Simulation summary

La₂Co₂NiPtAs₄ (C222, #21) was studied in PBEsol+SOC, where its calculated band gap equals 0.00 eV. Within WC, Rb₄HCl₃ (Cmmm, #65) is found to have a calculated band gap of 3.61 eV. Within mBEEF, Ti₃CuAl₂ (Pm, #6) is found to have a calculated band gap of 0.00 eV. Within r²SCAN+D3(BJ), GeBiTe₂Se (C2, #5) (-0.5% biaxial strain in the (001) plane) is found to have a calculated band gap of 0.57 eV. Within r²SCAN+D3(BJ)-ATM, ZnSc2SeS3 (Cm) (on the lattice of ZnGa2SeS3) is found to have a calculated band gap of 2.09 eV. Al₂SbAs (P-4m2, #115) (4 + 4 superlattice) was studied in PBE0, where its calculated band gap equals 2.17 eV. Within WC, MgYAg2 (P4/mmm) is found to have a calculated band gap of 0.00 eV. Within DFT-PBEsol, Ni₂AuSi (P4/mmm, #123) is found to have a calculated band gap of 0.00 eV. Within rMS-RPBEl, K2NiF4-type dicalcium silicate is found to have a calculated band gap of 4.85 eV. RuCoPbO₆ (P312, #149) (at 4 GPa) was studied in DFT-HSE06 (remark: doubtful), where its calculated band gap equals 1.14 eV. Within SCAN0, K₂SrMg₂S₄ (C2/m, #12) is found to have a calculated band gap of 4.47 eV. When unstrained ZnSe (wurtzite, P63mc) is measured, the band gap is 2.8 eV (300 K, direct). Within evGW0@r²SCAN, wurtzite zinc selenide (P6₃mc, #186) (+2% biaxial strain in the (11-20) plane, other dimensions held) is found to have a calculated band gap of 2.55 eV. Rb4HgP2 (R-3m) was studied in MS2, where its calculated band gap equals 1.11 eV. Experimentally, unstrained WP2 (Cmc21) has a band gap of 0 eV (a metal, no gap). Within DFT-r2SCAN, tungsten diphosphide (C2/m, #12) (+3% biaxial strain in the (100) plane, other dimensions held) is found to have a calculated band gap of 0.00 eV. When BaAl2O4 (P63) is measured, the optical gap is 6.5 eV (roughly, at 10 K, by ultraviolet excitation spectroscopy, on a powder). barium aluminate (I4₁/a, #88) was studied in DFT-HSE06, where its calculated band gap equals 4.06 eV. Within DFT-HSE06, Ge2SiC (P-4m2) (at 3 GPa) is found to have a calculated band gap of 0.00 eV. RbPTe₃ (Immm, #71) was studied in DFT-PBEsol, where its calculated band gap equals 0.00 eV. Within optB86b-vdW+SOC, VIrGa (P-62m, #189) is found to have a calculated band gap of 0.00 eV. Within GW (G0W0@HSE06), AgMn₂GaSe₄ (I-42m, #121) (remark: not the ground state) is found to have a calculated band gap of 1.87 eV. Within DFT-HSE06, Mg₂Ni (I4/mcm, #140) is found to have a calculated band gap of 0.00 eV. Within B3LYP, Cd₃ZnS₄ (P-43m, #215) is found to have a calculated band gap of 2.62 eV. Within DFT-HSE06, HfZrN2Se (C2/m) is found to have a calculated band gap of 1.27 eV. Within DFT-HSE06, Hf3TaO (Pm-3m) (+1.5% uniaxial strain along [110]) is found to have a calculated band gap of 0.00 eV. copper germanium telluride (Imm2, #44) (+1% biaxial strain in the (010) plane) was studied in r²SCAN+SOC, where its calculated band gap equals 0.00 eV.